DFT results

crystal	space group	case	observed	functional	remark	result
CoNi3GeSi3	Pm	-	-	GFN1-xTB (tight binding)	doubtful: it relaxed to a cell whose proportions differ from the given one's by over 8%	lowest zone-center optical phonon frequency (negative if imaginary) 97.14 cm-1
Zn3SnO4	P3m1	-	-	GGA-PBEsol	-	formation energy per atom -1.3 eV per atom
Mn2ZnTe3	P-3m1	-0.5% uniaxial strain along [0001]	-	r²SCAN	-	D(E) averaged from about 0.2 eV below to about 0.2 eV above E_F 0.440 states/eV per atom; spin polarization near the Fermi level 12.03 %; largest on-site spin moment 4.181 μ_B
TiF2Cl2	Cmmm	-1% biaxial strain parallel to (010)	-	r2SCAN+D3(BJ)	-	V/N 22 Å³/atom
LiTl2SbI6	Fm-3m	-	-	r²SCAN	-	volumetric mass density 5.286 g/cm³; average nearest-neighbor distance 3.164 Å; lattice parameter along the a axis 11.77 Å; average Tl-site bond length (12 nearest neighbors) 4.163 Å
wurtzite AlSb	-	+1.6% biaxial strain parallel to (0001)	unstrained AlSb (F-43m): volume = 28.86 Å³/atom (diffraction)	GGA-PBEsol	-	V/N 30 Å³/atom
Hg2O	Pn-3m	P = 1.5 GPa	-	r²SCAN	-	lattice parameter along the a axis 5.144 Å; volumetric mass density 10.18 g/cm³; average nearest-neighbor distance 2.228 Å; distance from mercury to the closest atom in its first coordination shell 2.228 Å; longest Hg bond length in the first coordination shell 2.228 Å; volume strain ε_V -2.723 %
GeSi3C3Sn	P3m1	-	-	PET-OMat-S (machine-learned potential)	-	formation energy per atom 0.4 eV per atom
Ba2TiTaO6	P4/mmm	-1.2% biaxial strain in the (100) plane	-	GGA-PBEsol	-	V/N 13 Å³/atom
MoTaSe4	P-6m2	-	-	r2SCAN+D3(BJ)	-	V/N 21 Å³/atom
NbScO4	P2_1	-	-	GGA-PBEsol	without LO-TO splitting	highest phonon wavenumber at q = 0 (without LO–TO splitting) 785 cm-1
NbMoHfN3	Imm2	-	-	vdW-DF-C09	-	V/N 11 Å³/atom
TaWO4	P-421m	-	-	r²SCAN	-	D(E) averaged from about 0.4 eV below to about 0.4 eV above E_F 0.338 states/eV per atom
BiCl3	-	sheet, +2.4% biaxial strain in its plane	-	HSE06@PBE	-	computed direct band gap 4.183 eV
FeAgC2O6	R-3	[0001] axis strained by -3%, remaining dimensions unchanged	-	GGA-PBE	not the ground state	lowest zone-center optical phonon frequency (negative if imaginary) 104.2 cm-1
SnHfSrBaO6	Pmmm	-	-	r2SCAN+SOC	-	effective mass of electrons 0.37 m0
Lu4Ti3O12	R-3	at 8 GPa	-	r²SCAN	-	V/N 11 Å³/atom
Ti3SrBa2O9	Cmmm	[010] axis strained uniaxially by -3.6%	-	GGA-PBE	-	V/N 12 Å³/atom
Zr6Ba2BCl17	I4/m	P = 1.5 GPa	-	GLLB-SC	-	computed direct band gap 1.970 eV
Cu2HgSiSe4	I-4	at 1 GPa	-	PET-OMat-S (machine-learned potential)	-	V/N 23 Å³/atom
HfSi3C3Sn	P3m1	-	-	SevenNet-l3i5 (machine-learned potential)	doubtful: it includes the strain energy of another functional's geometry	formation energy per atom 0.1 eV per atom
Al6N5P	Cm	-	-	GGA-PBE	-	formation energy per atom -1.2 eV per atom
Ti2ZrBa3O9	Pmm2	P = 4 GPa	-	PET-MAD-S 1.6 (machine-learned potential)	-	V/N 13 Å³/atom
t-ZrO2	-	-	static permittivity = 26 (tetragonal, ceramic, 298 K, at 100 kHz)	GGA-PBEsol	-	static relative permittivity 50
WC-type VC	-	+2% biaxial strain parallel to (0001)	-	GGA-PBE	-	magnetic moment per atom 0.3 μB/atom
In2AgKSe4	I-4	P = 4 GPa	-	GGA-PBE	-	volumetric mass density 5.483 g/cm³; average nearest-neighbor distance 2.663 Å; distance from potassium to the closest atom in its first coordination shell 3.168 Å; longest K bond length in the first coordination shell 3.168 Å; volume strain ε_V -18.52 %
SnAu2Ag	F-43m	-	-	PET-OMAD-S (machine-learned potential)	-	lowest zone-center optical phonon frequency (negative if imaginary) 83.29 cm-1
fcc Ir	Fm-3m	-	bulk modulus = 355 GPa	GGA-PBE	-	compression modulus 350 GPa
SiPb	I-4m2	-	-	SevenNet-l3i5 (machine-learned potential)	-	formation energy per atom 0.6 eV per atom
Ba2ZrTiO6	P4/mmm	-3% biaxial strain in the (110) plane	-	GGA-PBE	-	effective mass of electrons 0.63 m0
HfZr2Ti2N5	R3m	+0.75% biaxial strain in the (0001) plane	-	LAK	-	D(E) averaged from about 0.2 eV below to about 0.2 eV above E_F 0.368 states/eV per atom
In2NP	P-4m2	-	-	GGA-PBE	-	formation energy per atom 0.0 eV per atom